rhombohedral AlMgCa₃CO₂N (No. 160)
functional: HSE06
calculated least direct gap: 3.31 eV
density: 3.16 g/cm³
energy above competing phases: 99 meV/atom

tetragonal Ga₂MgSiAs₄ (No. 121)
functional: HSE06
calculated least direct gap: 1.53 eV
density: 4.40 g/cm³
energy above competing phases: 14 meV/atom

orthorhombic Cs₅SiBiAs₂ (No. 62)
functional: r2SCAN
calculated least direct gap: 0.94 eV

SrAl2O4 (C2)
functional: HSE06
calculated least direct gap: 6.12 eV
experiment: SrAl2O4 (P21): optical gap 6.5 eV (onset of fundamental absorption in VUV spectra)

HgAs2 (Pna21)
functional: r2SCAN
calculated least direct gap: 0.66 eV

monoclinic MgTe₃ (No. 11)
functional: HSEsol
calculated least direct gap: 0.78 eV
density: 5.64 g/cm³

CrTi3(PO4)6 (R3)
functional: HSE06
calculated least direct gap: 1.60 eV
density: 2.86 g/cm³
energy above competing phases: 111 meV/atom

monoclinic PF₃ (No. 8)
functional: HSE06+D3
calculated least direct gap: 7.51 eV
density: 2.02 g/cm³
energy above competing phases: 29 meV/atom

triclinic BaLa₂ThB₄O₁₂ (No. 2)
functional: r2SCAN
calculated least direct gap: 5.11 eV

trigonal Ti₄Ag₂O₉ (No. 165)
functional: HSE06
calculated least direct gap: 3.51 eV
calculated band gap with spin-orbit coupling: 3.38 eV
density: 5.37 g/cm³
energy above competing phases: 68 meV/atom

orthorhombic RuSbAs (No. 31)
functional: r2SCAN+rVV10
calculated least direct gap: 0.57 eV

triclinic HfGe₄S₆ (No. 2)
functional: HSE06
calculated least direct gap: 2.05 eV

monoclinic MgNa₂SiS₄ (No. 15)
functional: HSE06
calculated least direct gap: 3.88 eV

trigonal CuPb₄Se₄Br (No. 156)
functional: HSEsol
calculated least direct gap: 0.96 eV
density: 7.83 g/cm³
energy above competing phases: 27 meV/atom

Bi2SnTe4 (R-3m)
functional: HSE06+D3
calculated least direct gap: 0.74 eV
density: 7.69 g/cm³
energy above competing phases: 14 meV/atom
experiment: density 7.49 g/cm³ (trigonal, calculated from lattice parameters)

orthorhombic La₂O₅C (No. 63)
functional: HSE06
calculated least direct gap: 5.46 eV

hexagonal ordered HgTa₀.₅Nb₀.₅HS₂ (No. 187)
functional: HSE06
calculated least direct gap: 0.64 eV

hexagonal BaO (No. 194)
functional: HSE06
calculated least direct gap: 3.48 eV
calculated band gap with spin-orbit coupling: 3.45 eV
experiment: BaO (NaCl type, Fm-3m): smallest direct gap 3.98 eV (single crystal, 2 K, direct gap at X point); BaO (phase not stated): band gap 3.8 eV (123 to 303 K)

rhombohedral In₄Ag₃NaS₈ (No. 166)
functional: HSE06
calculated least direct gap: 0.86 eV
density: 5.48 g/cm³
energy above competing phases: 75 meV/atom

tetragonal Ga₂Te₃ (No. 122)
functional: HSE06
calculated least direct gap: 1.27 eV

tetragonal CuIrTi₂Ge₂ (No. 122)
functional: HSE06
calculated least direct gap: 0.87 eV
density: 8.37 g/cm³
energy above competing phases: 44 meV/atom

cubic Mg₈Tl₂Te₉ (No. 221)
functional: HSE06
calculated least direct gap: 2.84 eV

keatite SiO₂
functional: HSE06
calculated least direct gap: 7.61 eV
experiment: SiO2 (P42/mnm): optical gap 8.75 eV (single crystal, 290 K, optical absorption threshold)

orthorhombic RhPtAgO₄ (No. 74)
functional: HSE06
calculated least direct gap: 2.38 eV